DFT results

Experimentally, Ag2CO3 (P21/m) has a = 4.852, b = 9.549, c = 3.254 Å (295 K, synchrotron X-ray powder diffraction, on the paper's own axes). Experimentally, unstrained Ag2CO3 (P21/m) has a density of 6.077 g/cm³ (given as specific gravity). With r²SCAN, we obtain for Ag2CO3 (space group P21/m) (-1.5% biaxial strain in the (010) plane) a lattice constant a of 3.133 Å, a lattice constant b of 9.772 Å, a lattice constant c of 4.829 Å, a density of 6.207 g/cm³, a mean distance to the nearest neighbour of 1.596 Å and a shortest distance from O to its first shell of neighbours of 1.283 Å.
Calculations on W₂ZrS₅Se (space group Cm, monoclinic) (at 6 GPa) with r2SCAN+rVV10 yield a lattice constant a of 12.79 Å, a lattice constant b of 3.284 Å, a lattice constant c of 8.180 Å, a density of 7.068 g/cm³, a mean distance to the nearest neighbour of 2.435 Å and a shortest distance from Zr to its first shell of neighbours of 2.441 Å.
With r²SCAN, we obtain for GaZn₂Rh₆Hf₃ (space group Immm, orthorhombic) a lattice constant a of 4.394 Å, a lattice constant b of 6.284 Å, a lattice constant c of 13.17 Å, a density of 12.36 g/cm³ and a mean distance to the nearest neighbour of 2.692 Å.
Calculations on WTaS₂Se₂ (space group P3m1, trigonal) (biaxially strained by +3% in the (0001) plane) with r2SCAN+D3(BJ) yield a lattice constant a of 3.408 Å, a lattice constant c of 12.53 Å, a density of 7.734 g/cm³, a mean distance to the nearest neighbour of 2.501 Å, a shortest distance from Se to its first shell of neighbours of 2.562 Å and a longest distance from Se to its first shell of neighbours of 2.599 Å.
Calculations on Rh2AgZn3 (space group Cmmm) with r²SCAN yield a lattice constant a of 4.227 Å, a lattice constant b of 12.73 Å, a lattice constant c of 3.097 Å, a density of 10.16 g/cm³ and a mean distance to the nearest neighbour of 2.579 Å.
With r²SCAN, we obtain for TaRuVO₆ (space group P4₂nm, tetragonal) (remark: doubtful) a lattice constant a of 4.662 Å, a lattice constant c of 8.885 Å, a density of 7.378 g/cm³ and a mean distance to the nearest neighbour of 1.943 Å.
With r²SCAN, we obtain for Ni₃Ta (space group Fmmm, orthorhombic) a lattice constant a of 5.088 Å, a lattice constant b of 5.093 Å, a lattice constant c of 7.412 Å, a density of 12.35 g/cm³, a mean distance to the nearest neighbour of 2.544 Å and a mean distance from Ta to its 12 nearest neighbours of 2.571 Å.
With r2SCAN+D3(BJ), we obtain for TiSnS2Se2 (space group Pm) (at 4 GPa) a lattice constant a of 5.578 Å, a lattice constant b of 3.550 Å, a lattice constant c of 6.309 Å, a density of 5.166 g/cm³, a mean distance to the nearest neighbour of 2.491 Å and a shortest distance from Sn to its first shell of neighbours of 2.539 Å.
Calculations on Mg₅SeTe₄ (space group I-4m2, tetragonal) (biaxially strained by -1% in the (001) plane) with r²SCAN yield a lattice constant a of 4.465 Å, a lattice constant c of 32.05 Å, a density of 3.695 g/cm³, a mean distance to the nearest neighbour of 2.733 Å, a shortest distance from Te to its first shell of neighbours of 2.778 Å and a longest distance from Te to its first shell of neighbours of 2.785 Å.
Calculations on In₂Au₄SbBi (space group Fmmm, orthorhombic) with GGA-PBEsol yield a lattice constant a of 8.037 Å, a lattice constant b of 8.059 Å, a lattice constant c of 11.41 Å, a density of 12.11 g/cm³ and a mean distance to the nearest neighbour of 2.825 Å.
With r²SCAN, we obtain for PdCoSr₂N (space group P4/mmm, tetragonal) a lattice constant a of 5.376 Å, a lattice constant c of 3.486 Å, a density of 5.843 g/cm³, a mean distance to the nearest neighbour of 2.413 Å and a mean distance from Sr to its 2 nearest neighbours of 2.688 Å.
Calculations on Ti₄HfS₁₀ (space group C2/m, monoclinic) (biaxially strained by -0.8% in the (001) plane) with r2SCAN+rVV10 yield a lattice constant a of 21.16 Å, a lattice constant b of 3.436 Å, a lattice constant c of 8.383 Å, a density of 3.870 g/cm³, a mean distance to the nearest neighbour of 2.425 Å and a shortest distance from S to its first shell of neighbours of 2.403 Å.